Within PET-MAD-S 1.6 (machine-learned potential), ScInAlN3 (P3m1) is found to have an incompressibility of 217 GPa.

ordered Cs0.25Rb0.75F (Pm-3m) was studied in LDA, where its calculated energy band gap equals 5.16 eV.

Within revPBE, NbAlC (P4/nmm) is found to have a volume per atom of 13.4 Å³ per atom.

SnSi5 (I-4m2) (on the lattice of GeSi5) was studied in PBEsol, where its average nearest-neighbour interatomic distance equals 2.340 Å and its average nearest-neighbor distance at the 4-coordinate Sn site equals 2.482 Å.

Within HSE06, CdTe (ε_biax = +3% in the (001) plane) is found to have a calculated energy band gap of 1.39 eV. Experiment gives unstrained CdTe (zinc blende, F-43m) a band gap of 1.5 eV.

cubic BAs ((111)-plane biaxial strain: +2.4%, cell clamped out of plane) was studied in r²SCAN, where its average electron effective mass equals 0.30 m0.

Within PBEsol, zinc-blende AlP (ε_biax = +0.8% in the (110) plane) is found to have a ΔE vs. the undeformed cell of 1.374 meV atom⁻¹ and a mean biaxial stress (tension positive) of 1.384 GPa.

W2Ta (P-3m1) was studied in r²SCAN, where its intrinsic resistivity at 300 K equals 4.3 micro-ohm cm.

Na3Y2LuS6 (C2/m) was studied in PBEsol, where its static k value equals 13.2.

Within rSCAN, bcc Ba is found to have a volume per atom of 66.5 Å³ per atom. When it is measured, the volume is 63.44 Å³/atom (300 K, diffraction).

Within PBEsol, NaAlGa (P4/nmm) (in the NaAlSi lattice) is found to have a product of resistivity and electron mean free path along the c direction of 20.72 10⁻¹⁶ Ω m².

B2NP (P-4m2) was studied in PBEsol, where its E_form equals -0.46 eV/atom.

CsInSe2 (I4/mcm) was studied in PBEsol, where its mass density equals 5.200 g/cc, its average nearest-neighbour interatomic distance equals 2.857 Å, its a equals 8.545 Å, its lattice parameter c equals 7.096 Å and its average nearest-neighbor distance at the 10-coordinate Cs site equals 3.643 Å.

CaCd2As2 (P-3m1) was studied in PBEsol, where its Voigt–Reuss–Hill shear modulus equals 31.77 GPa, its E_Hill equals 80.10 GPa, its C11 equals 109.9 GPa, its C12 equals 39.60 GPa and its C13 equals 30.68 GPa.

BN (P-6m2) was studied in r2SCAN+D3(BJ), where its calculated energy band gap equals 0.00 eV. Measurements on BN (hexagonal, P63/mmc) find a band gap of 6.4 eV (approximate).

ordered Mg0.5Hg0.5Se0.5Te0.5 (R3m) was studied in r²SCAN, where its directionally averaged hole effective mass (harmonic mean) equals 0.174 m0.